Computed values

- Hf$_2$VN$_3$ (space group I4/mmm): GGA-PBE formation enthalpy -1.5 eV atom⁻¹
- SrTiO$_3$ (space group P6$_3$/mmc), (0001)-plane biaxial strain: +2.4%: rigid-ion Morse (force field) strain energy E$_s$ 13.49 meV/atom, direction-averaged in-plane stress σ$_{ip}$ (positive for tension) 6.858 GPa
- BPS4 (space group I222), +2.4% biaxial strain in the (001) plane: r²SCAN+D3(BJ) lattice parameter a 5.358 angstrom, lattice parameter b 5.734 angstrom, cell length c 8.598 angstrom, crystal density 2.138 g/cm3, average nearest-neighbor distance ⟨d$_{NN}$⟩ 1.961 angstrom, minimum first-shell coordination distance d$_{min}$ of P 2.051 angstrom; vs observed: BPS4 (I222): a = 5.25, b = 5.6, c = 9.04 Å (diffraction, on the paper's own axes); unstrained BPS4 (α, orthorhombic, I222): density 2.12 g/cm³ (calculated from measured lattice parameters, X-ray)
- Rb$_3$Au$_3$Sb$_2$ (space group R-3m), -2.25% uniaxial deformation along [0001]: PET-OMAD-S (machine-learned potential) atomic volume 32 Å³/atom; vs observed: unstrained Rb3Au3Sb2 (R-3m): volume 32.49 Å³/atom (diffraction)
- EuMn$_2$CSi (space group Cmcm): PBE+U theoretical E$_g$ sampled on the k-grid (possibly larger than the full-zone gap, set to 0 when less than 0.1 eV) 0.00 eV
- CaCO$_3$ (space group Pnma): PET-MAD-S 1.6 (machine-learned potential) atomic volume 12 Å³/atom; vs observed: volume 11.35 Å³/atom (diffraction)
- TaWMoRu (space group F-43m), (001)-plane biaxial strain: +3%: GGA-PBE atomic volume 17 Å³/atom
- TaAs (space group I4$_1$md), (001)-plane biaxial strain: -1%: GGA-PBE (remark: without LO-TO splitting) highest Γ-point phonon frequency 252 1/cm; vs observed: unstrained TaAs (non-centrosymmetric body-centred tetragonal, I41md): highest zone-centre phonon 260.9 cm⁻¹ (single crystal, 300 K, polarized Raman scattering)
- vacancy-ordered double perovskite Cs2SnBr6 (space group Fm-3m): r²SCAN0 theoretical band gap 3.4 eV
- Sr$_2$NbRuO$_6$ (space group I4/m): SevenNet-l3i5 (machine-learned potential) lowest zone-centre optic mode frequency (negative when imaginary) -34.26 1/cm
- rock-salt PbSe (space group Fm-3m): r²SCAN K$_0$ 52 GPa; vs observed: bulk modulus 48.5 GPa
- W3Mo3Co7 (space group R3m): DFT-LDA magnetic moment per atom 0.1 μB per atom